Benchmark for BaCu4As2 (R-3m)

### Lattice constant c
| source | value | notes |
|---|---|---|
| lab | 24.475 Å | diffraction |
| DFT (PBEsol) | 24.43 Å | calculated |
| DFT (r2SCAN) | 24.72 Å | calculated |

### Lattice constant a
| source | value | notes |
|---|---|---|
| lab | 4.234 Å | diffraction |
| DFT (r2SCAN) | 4.188 Å | calculated |
| DFT (PBEsol) | 4.147 Å | calculated |

### Volume
| source | value | notes |
|---|---|---|
| lab | 18.09 Å³/atom | diffraction |
| DFT (r2SCAN) | 17.88 Å³/atom | calculated |
| AM05 | 17.51 Å³/atom | calculated |
| DFT (LDA) | 16.87 Å³/atom | calculated |
| hybrid DFT (HSE06) | 18.24 Å³/atom | calculated |
| PET-OMat-S (machine-learned potential) | 18.18 Å³/atom | calculated |
| OFR2 | 17.45 Å³/atom | calculated |
| rev-vdW-DF2 | 17.95 Å³/atom | calculated |
| PET-OMAD-S (machine-learned potential) | 17.4 Å³/atom | calculated |
| DFT (PBEsol) | 17.32 Å³/atom | calculated |
| r²SCAN+rVV10 | 17.6 Å³/atom | calculated |